DFT results

Formula, Space group, Case, Method, Cell volume per atom [A^3/atom], expt.
GaIn2MnTi4, "Pmmm, orthorhombic", -, r2SCAN meta-GGA, 18, -
GaAl2MoTe6, P-42m, -, r²SCAN+rVV10, 29, -
MoSnN2, "P2/m, monoclinic", -, r²SCAN+rVV10, 14, -
RuSrO5, "P-1, triclinic", -, r2SCAN meta-GGA, 16, -
Cu2CoSbO5, P21/c, -, r²SCAN+U+rVV10, 12, -
Mg11Mn8Fe2Ge8VO40, R-3m, -, r²SCAN+U, 11, -
Sn2PO4Cl, "Ama2, orthorhombic", -, r²SCAN+rVV10, 17, volume 17.37 Å³/atom (diffraction)
CaSiAs2S6, "P1, triclinic", -, r2SCAN meta-GGA, 26, -
ZnGeF4, "Cc, monoclinic", -, r2SCAN meta-GGA, 13, -
In3CaGe4, "P-3m1, trigonal", -, r2SCAN meta-GGA, 25, -
Ru3YP4, "P2_1/m, monoclinic", without spin polarization, r²SCAN+rVV10, 16, -
MgBa3O4, "P-6m2, hexagonal", -, r2SCAN meta-GGA, 19, -